First-principles data

r²SCAN predicts that Ba<sub>2</sub>TlNbO<sub>6</sub> (Fm-3m) has a calculated band gap of 2.72 eV.

HSE06 predicts that Ga2S2Te (I41md) (-3% biaxial strain in the (110) plane, other dimensions held) has a calculated band gap of 2.94 eV.

PBEsol+SOC gives Co<sub>3</sub>Al<sub>2</sub>Si (P-3m1) a calculated band gap of 0.00 eV.

sX-LDA predicts that CuGa<sub>2</sub>PS<sub>2</sub> (I-4m2) (+4.5% uniaxial strain along [001], other dimensions held) has a calculated band gap of 1.45 eV.

DSH predicts that C<sub>4</sub>H<sub>7</sub>BrINS<sub>2</sub> (Cc) (at 6 GPa) has a calculated band gap of 4.17 eV.

GLLB-SC predicts that ZnAl2SnN4 (Pm) has a calculated band gap of 1.98 eV.

GGA-PBEsol gives Ac<sub>2</sub>SeTeH<sub>2</sub> (P-3m1) (on the lattice of Ac2SeTeF2) a calculated band gap of 2.07 eV.

GGA-PBEsol predicts that MgCo<sub>2</sub>AsP (I4mm) has a calculated band gap of 0.00 eV.

r²SCAN predicts that delafossite RhPdO<sub>2</sub> (-2.4% uniaxial strain along [0001], other dimensions held) has a calculated band gap of 0.00 eV. Experimentally, unstrained RhPdO2 (R-3m) has a band gap of 0 eV (metallic, no gap).

HSE06 gives CaLaAuSSe<sub>2</sub> (Cmcm) (at 8 GPa) a calculated band gap of 1.92 eV.

HSE06 predicts that Rb<sub>3</sub>VTe<sub>4</sub> (I-43m) has a calculated band gap of 1.52 eV.

HSE06 gives CoPtPd2Si5 (P3m1) (+3% uniaxial strain along [0001], other dimensions held) a calculated band gap of 0.00 eV.